Simulation summary

| Compound | Symmetry | System | Theory | Remark | Mean electron effective mass [m_e] | experiment |
|---|---|---|---|---|---|---|
| half-Heusler ScNiSb | F-43m | at 7.5 GPa | DFT (PBEsol) | doubtful: the gap is so narrow that the bands may be inverted | 0.77 | - |
| Mg2ZnO3 | I4/mmm | +2.25% biaxial strain in the (001) plane, other dimensions held | MS2 | - | 0.28 | - |
| wurtzite InP | - | - | DFT (PBEsol) | - | 0.05 | InP (P63mc): electron mass 0.078 m_e (nanostructure, along c, magneto-photoluminescence up to 29 T) |
| spinel HgAl2S4 | - | - | DFT-LDA | - | 0.14 | - |
| InAlPAs | Pmm2 | - | r2SCAN+D4 | - | 0.30 | - |
| rock-salt CaS | - | +1.5% biaxial strain in the (001) plane, other dimensions held | DFT (PBE) | doubtful | 0.44 | - |
| half-Heusler HfPtGe | F-43m | +1.6% uniaxial strain along [001] | AM05 | doubtful | 1.03 | - |
| SrH2 | Fm-3m | - | r2SCAN meta-GGA | - | 0.51 | - |
| YSc2InN4 | Cmmm | - | DFT-LDA | - | 0.28 | - |
| Na2Te | Fm-3m | - | PBEsol+D3 | - | 0.22 | - |
| wurtzite AlN | - | +2% biaxial strain in the (0001) plane | PBE+D3(BJ) | - | 0.29 | - |
| K2CaF4 | I4/mmm | - | DFT-LDA | - | 0.56 | - |